DFT results

| Crystal | Space group | Functional | Remark | E_form [eV atom⁻¹] | observed |
|---|---|---|---|---|---|
| Sr2LaNbO6 | C2/m | MACE-MPA-0 (machine-learned potential) | - | -3.15 | - |
| TiS2 | Pa-3 | PET-OMat-S (machine-learned potential) | doubtful: it includes the strain energy of another functional's geometry | -0.96 | TiS2 (P-3m1): formation enthalpy -407 kJ/mol (powder, thermochemical tables of Kubaschewski et al.) |
| BeCd5Se6 | P3m1 | DFT-PBEsol | - | -0.53 | - |
| RbGaP | C2/m | DFT (LDA) | - | -0.48 | - |
| RhPtCu2Al2 | Fmm2 | vdW-DF-C09 | doubtful: it includes the strain energy of another functional's geometry | -0.16 | - |
| TaMoCo3Cu | R3m | r2SCAN+rVV10 | - | 0.00 | - |
| FePd2Ni | P2/m | PET-OMat-S (machine-learned potential) | - | -0.01 | - |
| NaBSe2 | I-42d | PBEsol+D3(BJ) | - | -0.51 | - |